Simulation summary

At the PBEsol level, monoclinic Al₂S₃ (space group Cm) (remark: doubtful: it relaxed to a cell whose proportions differ from the given one's by over 8%) shows a V/N of 21.3 Å^3/atom.
According to r2SCAN+D3(BJ)-ATM, rhombohedral Ti₂AlC (space group R3m) has a V/N of 13.7 Å^3/atom.
According to rev-vdW-DF2, PtSe2 (space group C2/m) has a V/N of 21.6 Å^3/atom. In experiments on PtSe2 (P-3m1), the volume is 20.18 Å³/atom (diffraction).
At the SevenNet-l3i5 (machine-learned potential) level, trigonal Pd₂AuAgSn₄ (space group P3̄m1) shows a V/N of 22.3 Å^3/atom.
According to HSE06, orthorhombic Nb₅Au (space group Cmmm) has a V/N of 17.6 Å^3/atom.
At the r²SCAN level, orthorhombic Sr₂Ir₂Si₅Ge (space group Amm2) shows a V/N of 18.6 Å^3/atom.
At the HSE06 level, Al3GaSe6 (space group Cm) shows a V/N of 28.0 Å^3/atom.
At the PET-OMat-S (machine-learned potential) level, tetragonal Er₂Ru₃AuSn₂ (space group P4̄m2) shows a V/N of 18.5 Å^3/atom.
According to r²SCAN, tetragonal Pt₄Pd₃Sb (space group I4/mmm) has a V/N of 15.7 Å^3/atom.
At the PET-MAD-S 1.6 (machine-learned potential) level, tetragonal BaIn₄Bi₂ (space group P4₂/mnm) shows a V/N of 32.1 Å^3/atom.
According to PBEsol, PbSn2HgSe4 (space group P2/m) has a V/N of 25.9 Å^3/atom.
According to PBEsol, monoclinic Ru₃Pd₄ (space group C2/m) has a V/N of 14.0 Å^3/atom.